Calculated properties

| crystal | space group | case | functional | remark | result | experiment |
|---|---|---|---|---|---|---|
| La₂YAlO₆ (lanthanum yttrium aluminum oxide) | P3m1 | - | DFT (PBEsol) | - | average volume per atom 14 Å³ per atom | - |
| WMoS₄ (tungsten molybdenum sulfide) | P6̄m2 | +1.5% uniaxial strain along [0001] | r²SCAN+D3(BJ) | - | min. optical phonon freq. at Γ (imag. as negative) 26.14 1/cm | - |
| HZO | Pc | -3% biaxial strain in the (001) plane | BLYP | doubtful | electron effective mass 1.18 mₑ | - |
| Cr₃TlB₄ (chromium thallium boride) | Pmmm | - | DFT-LDA | - | density of states within about 0.2 eV of the Fermi energy 0.668 states/eV per atom; spin polarization P close to the Fermi level 0.38 %; maximum atom-resolved spin moment 0.280 Bohr magnetons | - |
| CaCd2ZnO4 | P3m1 | - | DFT (PBEsol) | - | density ρ 5.364 g/cm3; ⟨d_NN⟩ 2.104 Å; a-axis length 3.556 Å; cell length c 11.15 Å; mean bond length between the Ca site and its 4 nearest neighbours 2.183 Å | - |
| TaNb4N5 | Cm | -3% uniaxial strain along [001], other dimensions held | DFT (r2SCAN) | - | ⟨d_NN⟩ 2.174 Å; min. N–1NN distance 2.162 Å; maximum distance from N to its first-shell neighbors 2.234 Å | - |
| zinc blende gallium antimonide | F4̄3m | - | SCAN | without LO-TO splitting | highest optical phonon frequency at Γ 207 1/cm | highest zone-centre phonon 226 cm⁻¹ (by Raman scattering, on a bulk sample) |
| PtBi2 | P31m | -4.5% biaxial strain in the (0001) plane | DFT (PBE) | doubtful | density of states within about 0.2 eV of the Fermi energy 0.298 states/eV per atom | - |
| 1T-tantalum diselenide | P3̄m1 | - | DFT-LDA | - | density of states within about 0.2 eV of the Fermi energy 0.472 states/eV per atom; average Fermi velocity 5.922 10⁵ m/s | - |
| VSn3S4Se4 | P-3m1 | - | DFT-LDA | - | net spin moment 0.1 μ_B/atom | - |
| Mg4Sn3SiAs8 | P3m1 | - | DFT (PBE) | - | average volume per atom 28 Å³ per atom | - |
| Na₄IrO₄ (sodium iridium oxide) | I4/m | -1.2% uniaxial strain along [110] | DFT (PBE) | - | maximum atom-resolved spin moment 1.624 Bohr magnetons; strain energy E_s 0.495 meV per atom; tension-positive uniaxial stress -0.800 GPa | - |
| RuPBr | P-6m2 | at 1 GPa | DFT-LDA | - | density of states within about 0.2 eV of the Fermi energy 1.042 states/eV per atom; spin polarization P close to the Fermi level -16.49 %; maximum atom-resolved spin moment 1.369 Bohr magnetons | - |
| W₃TaSi₃Ge | Pmm2 | -1.6% biaxial strain in the (100) plane | DFT (PBEsol) | - | a-axis length 2.782 Å; b-axis lattice constant 4.766 Å; cell length c 8.905 Å; density ρ 12.51 g/cm3; ⟨d_NN⟩ 2.590 Å; min. Ta–1NN distance 2.650 Å | - |
| barium aluminum tantalate | P4/mmm | - | DFT (PBE) | - | bulk modulus 155 GPa | - |
| In₅GaN₆ (indium gallium nitride) | P4̄m2 | - | SCAN | - | calculated E_g 0.0 eV | - |